Computed values

HfSi2C3 (P3m1), external pressure of 6 GPa; LAK; calculated VBM–CBM gap: 1.5 eV
C4S6 (P21/c); CAM-B3LYP; calculated VBM–CBM gap: 5.0 eV
Ta2Se (P4/nmm), biaxial ε∥ = -1%, (001) plane; HSE06+D3(BJ); calculated VBM–CBM gap: 0.0 eV; vs expt.: unstrained Ta2Se (P4/nmm): band gap 0 eV (a metal, no gap)
Bi2O2ClBr, sheet, -1% biaxial strain in its plane; DFT (LDA); calculated VBM–CBM gap: 2.4 eV
In7PBi4Sb2 (R3m); GAM; calculated VBM–CBM gap: 0.0 eV
AuRhO2 (P63/mmc); N12; calculated VBM–CBM gap: 0.5 eV
CaTeF6 (Immm), same cell size and shape as SrTeF6; optB88-vdW; calculated VBM–CBM gap: 4.4 eV
P13C2 (R-3m); DFT-HSE06; calculated VBM–CBM gap: 0.0 eV
K3TeO3F3 (R3), +3% biaxial strain in (0001), no Poisson relaxation; DFT-HSE06; calculated VBM–CBM gap: 4.6 eV
B2 TaRu (Pm-3m), external pressure of 1.5 GPa; r2SCAN-L; calculated VBM–CBM gap: 0.0 eV
SrSe4 (C2/c); DFT-HSE06; calculated VBM–CBM gap: 1.1 eV
Pb2LiCuS2F2 (P-4m2), biaxial ε∥ = -2.4%, (001) plane; WC; calculated VBM–CBM gap: 1.2 eV
Co2AlSi (Fm-3m), FM state; HSEsol; calculated VBM–CBM gap: 0.0 eV
Mo2WCo3AlGe2 (Pm); DFT-r2SCAN; calculated VBM–CBM gap: 0.0 eV
elpasolite Cs2KTbCl6; r2SCAN50; calculated VBM–CBM gap: 9.4 eV
LiLu2NbO6 (P21/c), biaxial ε∥ = -0.8%, (010) plane; HISS+SOC; calculated VBM–CBM gap: 6.0 eV
Ge2Te5 (C2/m); DFT-HSE06; calculated VBM–CBM gap: 0.7 eV
NbRuCoTi (F-43m); MS-PBEl (remark: not the ground state); calculated VBM–CBM gap: 0.0 eV
CoPtAgAl3 (I4/mmm), same cell size and shape as CoNiAgAl3; DFT-HSE06; calculated VBM–CBM gap: 0.0 eV
YInCl6 (C2); PBEsol0; calculated VBM–CBM gap: 5.7 eV
CsNaTlBi (R3m); DFT-HSE06; calculated VBM–CBM gap: 0.9 eV
Rb3NaAu2Bi2 (Pm); DFT-HSE06; calculated VBM–CBM gap: 1.0 eV
Zr2NbCo2 (Immm); HISS; calculated VBM–CBM gap: 0.0 eV
BaBiTe2F (C2/m); SCAN0; calculated VBM–CBM gap: 1.8 eV
InVO4 (Cmcm), +2% biaxial strain in the (001) plane; r2SCAN+rVV10; calculated VBM–CBM gap: 3.6 eV
RbKC2 (Pmmn); HSEsol; calculated VBM–CBM gap: 4.8 eV
Ni2Co4Al3 (P-3m1), same cell size and shape as Ti2Co4Al3; vdW-DF-cx+SOC; calculated VBM–CBM gap: 0.0 eV
β-Pu2O3, +3.6% strain along the [11-20] axis, no transverse cell relaxation; DFT-r2SCAN (remark: doubtful); calculated VBM–CBM gap: 0.0 eV
TaV2Rh3Ni6 (C2/m), +4.5% biaxial strain in (100), no Poisson relaxation; DFT (LDA); calculated VBM–CBM gap: 0.0 eV
Mg2Pt2ZnIn (P-4m2), external pressure of 8 GPa; DFT-HSE06; calculated VBM–CBM gap: 0.0 eV
Na2AlNiO4 (P2/m), external pressure of 2 GPa; PBEsol+DMFT (remark: not the ground state); calculated VBM–CBM gap: 0.0 eV
Hf3Zr3CoSb2 (P-62m); mBEEF; calculated VBM–CBM gap: 0.0 eV